Calculated properties

| Formula | Space group | Method | Result | experiment |
|---|---|---|---|---|
| NaBa$_4$C$_{12}$H$_8$ | P3m1, no. 156 | r2SCAN+rVV10 | cell volume per atom 13.3 Å^3/atom | - |
| MoO(PO$_4$) | P4/n, no. 85 | r2SCAN meta-GGA | cell volume per atom 11.8 Å^3/atom | MoO(PO4) (Cc): volume 12.23 Å³/atom (300 K, diffraction) |
| Heusler Ru$_2$HfAl | - | r2SCAN meta-GGA | v$_F$ (rms) 3.87 10⁵ m/s; plasma frequency along the a axis 4.77 eV; plasma energy along the b direction 4.77 eV; ω$_p$ (E ∥ c) 4.77 eV | - |
| CsSeS | P21/c | r2SCAN+rVV10 | cell volume per atom 34.3 Å^3/atom | - |